Calculations on tetragonal InTlSe2 with r2SCAN yield a volume of 28.9 Å³ per atom. Measurements on InTlSe2 (I4/mcm) find a volume of 27.77 Å³/atom (diffraction).
With PBE, we obtain for CsH2AsO4 (#4) a volume of 17.0 Å³ per atom. As measured, CsH2AsO4 (Fdd2) has a volume of 15.72 Å³/atom (diffraction).
Calculations on NbSSe (R3m) with PBE (remark: doubtful: it includes the strain energy of another functional's geometry) yield a formation energy of -0.95 eV per atom.
Calculations on Al2ZnO4 spinel (#227) (under biaxial strain of -2.4% in the (001) plane, other dimensions fixed) with PBE yield a mean in-plane stress, positive in tension of -11.22 GPa.
Calculations on Al8P5As2Sb (#160) with PET-OMat-S (machine-learned potential) yield a formation energy of -0.50 eV per atom.
With r2SCAN+D3(BJ), we obtain for SnMoSi (#153) (biaxially strained by -3% in the (0001) plane) a volume of 15.5 Å³ per atom.
With PBE, we obtain for Zr2LaKO6 (#25) a volume of 14.5 Å³ per atom.
With PBEsol, we obtain for Al2BiLaO6 (#121) a formation energy of -2.77 eV per atom.
With GW (G₀W₀@PBE), we obtain for InNaO2 (#166) a calculated band gap of 1.75 eV. As measured, InNaO2 (layered structure) has a band gap of 3.9 eV.
With RPBE, we obtain for In2AsSb (#115) a volume of 34.4 Å³ per atom.
With GW (G₀W₀@PBE), we obtain for TiSiO4 (#65) a calculated band gap of 2.79 eV.
Calculations on B2 PtTi with r2SCAN yield a density of states within about 0.2 eV of the Fermi level of 1.345 states/eV per atom and a mean Fermi velocity of 3.997 10⁵ m/s.
With HSE06@PBE, we obtain for Sn3S2Se4 (P3m1) (+0.75% uniaxial strain along [1-100]) a calculated smallest direct gap of 1.654 eV.
With LDA, we obtain for 2H-AlCuO2 (12 GPa) a calculated band gap of 2.40 eV.
Calculations on AlCl3 (#12) (+1% [010] uniaxial strain) with PBE0 yield a calculated band gap of 7.34 eV.
With PBE, we obtain for TiNbTa2Si8 (C222) (-2.4% biaxial strain in the (010) plane) a lattice constant a of 4.691 Å, a lattice constant b of 8.521 Å, a lattice constant c of 16.93 Å, a density of 7.136 g/cm³, a mean distance to the nearest neighbour of 2.493 Å and a shortest distance from Ti to its first shell of neighbours of 2.523 Å.